VFeO4 (Pnc2); GGA-PBEsol (remark: not the ground state; doubtful: the moment doesn't fit the electron count, so bands are partly filled on this k-mesh); mean density of states in a window of roughly ±0.4 eV centred on E_F 0.423 states/eV per atom; electron spin polarization in an energy window around E_F -49.29 %; largest local magnetic moment (spin contribution) 3.714 μ_B; vs lab value: VFeO4 (P-1): ordered moment = 4.51 μB (for Fe, the largest of three sites, along the ellipse's major axis, at 2 K, by neutron diffraction)
PdTe5 (P2/m), Mn substituting for Pd, 1 in 4; GGA-PBEsol; mean density of states in a window of roughly ±0.4 eV centred on E_F 0.507 states/eV per atom; electron spin polarization in an energy window around E_F -12.80 %; net spin magnetization integrated over the cell 2.416 μ_B; largest local magnetic moment (spin contribution) 2.539 μ_B
In2ScS4 (Imma); optB88-vdW; mean density of states in a window of roughly ±0.4 eV centred on E_F 0.408 states/eV per atom
BaHfAs2 (P63/mmc), neutral Hf vacancy, 32-atom cell; r²SCAN+D3(BJ)+SOC; mean density of states in a window of roughly ±0.4 eV centred on E_F 0.317 states/eV per atom
TiHfTaSe6 (P3m1), neutral Se vacancy (site 4 of 6), 36-atom cell; rev-vdW-DF2; mean density of states in a window of roughly ±0.4 eV centred on E_F 0.322 states/eV per atom
Al9Cu2Ir (P4/mmm), point defect V_Cu^0, 48-atom supercell; HSE; mean density of states in a window of roughly ±0.4 eV centred on E_F 0.274 states/eV per atom
Ru6NbTa2Ti3 (P4mm); HISS; mean density of states in a window of roughly ±0.4 eV centred on E_F 0.490 states/eV per atom
AlMoHf6 (C2/m); r²SCAN; mean density of states in a window of roughly ±0.4 eV centred on E_F 0.850 states/eV per atom
YbSb2O4Cl (P4/mmm); BEEF-vdW; mean density of states in a window of roughly ±0.4 eV centred on E_F 0.359 states/eV per atom
211 MAX phase AlNb2C, point defect Ag_Al, dopant: Ag, 25%; LDA; mean density of states in a window of roughly ±0.4 eV centred on E_F 0.424 states/eV per atom
Al3Ta5 (Fmmm), point defect B_i^0, 32-atom supercell; HSE; mean density of states in a window of roughly ±0.4 eV centred on E_F 0.372 states/eV per atom
Al9Pd13 (P-3m1); LDA; mean density of states in a window of roughly ±0.4 eV centred on E_F 0.316 states/eV per atom